Sc2InO in Cmcm by DFT (r2SCAN) => r2SCAN BTE mean free path Λ50 at 50% thermal conductivity accumulation at room temperature 25.5 nm, 4-phonon to total scattering rate ratio for heat-carrying modes (phonon BTE, r2SCAN, 300 K) 11.1 %, relative increase in r²SCAN κ_lat at room temperature on removing phonon-isotope scattering 0.14 %
GaGeO3 in C2/c by hybrid DFT (HSE06) => calculated energy gap 3.2 eV
L12 TiPd3 in Pm-3m by DFT (r2SCAN) => electrical resistivity of a square nanowire 8 nm wide at room temperature (r2SCAN, with any SOC correction) 53.5 μΩ-cm, r2SCAN Drude scattering time τ of electrons at room temperature, including any SOC correction 53.1 fs, phonon-limited electrical resistivity at 77 K from the Ziman formula 1.78 μΩ-cm, Drude plasma energy at the r2SCAN level, with any correction for the spin-orbit interaction 2.68 eV, (1/ρ)(dρ/dT) of the phonon-limited resistivity at room temperature in r2SCAN with any SOC correction 0.368 % per K, ratio of worst-direction to best-direction resistivity in r2SCAN, after any SOC correction 1.00
FeTi2O5 in Cmcm by DFT (r2SCAN) => maximum local magnetic moment 3.40 μ_B, net magnetization 0.00 T, energy of the lowest non-ferromagnetic order relative to the ferromagnetic state -31 meV per magnetic atom
Zr3Se in P42/n by r2SCAN+D4 => width of the energy window where the principal components of Re ε differ in sign 0.00 eV, CIELAB chroma C*ab 2, CIE 1976 lightness (L*) 80, a* value 0.00, b* 2, smallest principal plasma frequency ħω_p 1.43 eV
Y4HfN5 in I4/m, (310) surface by DFT (r2SCAN) => γ_surf 1.2 J m-2
(10-10)-oriented BaZnSiO4 surface in P63 by r2SCAN+rVV10 => γ_surf 1.1 J m-2
Ag2In2SeS3 in C2 by Boltzmann equation in r2SCAN+rVV10 => fraction of the phonon thermal conductivity carried by interband tunneling at room temperature (r2SCAN BTE) 22.20 %, highest-to-lowest directional ratio of lattice thermal conductivity κl at room temperature obtained by solving the BTE with r2SCAN force constants 1.43, 300 K lattice thermal conductivity (LTC) in the lowest-κ direction from r2SCAN Boltzmann transport calculations 0.44 W/(m·K), mean relative spectral width of the phonon modes at room temperature from Boltzmann transport theory at the r²SCAN level 4.82 %, κl,avg (300 K, phonon BTE, r2SCAN) 0.53 W/(m·K)
MgB in R-3m by DFT (r2SCAN) => signed spin polarisation of the current (majority +, minority −) 0.00 %, lowest plasma frequency ωp along any direction 4.97 eV, highest Drude plasma frequency along any direction 6.11 eV, ρλ 13.7 10⁻¹⁶ Ω m², resistivity times electron mean free path along the axis where the product is smallest 12.3 10⁻¹⁶ Ω m², highest ρλ among the transport axes 17.5 10⁻¹⁶ Ω m²
K2CdO2 in Pbcn by DFT (r2SCAN) => enthalpy of formation -1.3 eV/atom
CoAsS in Pca21 by r2SCAN+rVV10 => average volume per atom 14 Å³/atom [experimental value: volume 14.51 Å³/atom (diffraction)]
SnGeO4 in Cmmm by r2SCAN+rVV10 => bulk modulus K 236 GPa